ceria (CeO2) in Fm-3m | PBE | volume per atom 13.8 A^3/atom; vs measured: volume = 13.20 Å³/atom (diffraction)